{"compound": "tetragonal Cu1 In2 P1 S2", "space_group": "I-4m2", "method": "HSE", "highest principal lattice thermal conductivity at 300 K from the Peierls–Boltzmann equation with the HSE06 hybrid functional [W m⁻¹ K⁻¹]": 8.94}
{"compound": "beta-Y2Si2O7", "space_group": "C2/m", "system": "temperature: 300", "method": "HSE", "highest principal lattice thermal conductivity at 300 K from the Peierls–Boltzmann equation with the HSE06 hybrid functional [W m⁻¹ K⁻¹]": 11.45, "isotopically pure mean κL at 300 K (HSE06, BTE) [W m⁻¹ K⁻¹]": 9.45, "relative weight of the four-phonon channel in the scattering of phonons that carry heat, from HSE06-based Boltzmann transport at 300 K [%]": 13.0, "Λ50 at 300 K (phonon BTE, HSE06) [nm]": 47.3, "lattice thermal conductivity along the a axis at 300 K from the Boltzmann transport equation with HSE06 [W m⁻¹ K⁻¹]": 11.41, "κL along b at 300 K (BTE, HSE06) [W m⁻¹ K⁻¹]": 7.31, "lab value": "thermal conductivity 6.3 W/(m K) (polycrystal, 295 K, steady-state thermoreflectance)"}
{"compound": "monoclinic Cu1 K1 Te3 Zr1", "space_group": "P21/m", "system": "temperature: 300", "method": "HSE", "highest principal lattice thermal conductivity at 300 K from the Peierls–Boltzmann equation with the HSE06 hybrid functional [W m⁻¹ K⁻¹]": 1.72, "isotopically pure mean κL at 300 K (HSE06, BTE) [W m⁻¹ K⁻¹]": 0.97, "relative weight of the four-phonon channel in the scattering of phonons that carry heat, from HSE06-based Boltzmann transport at 300 K [%]": 15.3, "Λ50 at 300 K (phonon BTE, HSE06) [nm]": 10.8, "lattice thermal conductivity along the a axis at 300 K from the Boltzmann transport equation with HSE06 [W m⁻¹ K⁻¹]": 0.42, "κL along b at 300 K (BTE, HSE06) [W m⁻¹ K⁻¹]": 1.72}
{"compound": "orthorhombic Au1 Rb1 S2 Zn1", "space_group": "Cmme", "system": "temperature: 300", "method": "HSE", "highest principal lattice thermal conductivity at 300 K from the Peierls–Boltzmann equation with the HSE06 hybrid functional [W m⁻¹ K⁻¹]": 1.04, "isotopically pure mean κL at 300 K (HSE06, BTE) [W m⁻¹ K⁻¹]": 0.73, "relative weight of the four-phonon channel in the scattering of phonons that carry heat, from HSE06-based Boltzmann transport at 300 K [%]": 27.4, "Λ50 at 300 K (phonon BTE, HSE06) [nm]": 3.5, "lattice thermal conductivity along the a axis at 300 K from the Boltzmann transport equation with HSE06 [W m⁻¹ K⁻¹]": 1.04, "κL along b at 300 K (BTE, HSE06) [W m⁻¹ K⁻¹]": 0.31}